Simulation summary

Within DFT (PBEsol), 3R-CuInO$_{2}$ (+1% uniaxial strain along [0001]) (remark: without LO-TO splitting) is found to have a top zone-centre optical mode of 650 1/cm. When unstrained CuInO2 (3-layer polytype, R-3m) is measured, the highest zone-centre phonon is 678 cm⁻¹ (powder, Raman).

Sc$_{2}$CrS$_{4}$ in C2/m was studied in DFT (PBEsol) (remark: without LO-TO splitting), where its top zone-centre optical mode equals 343 1/cm.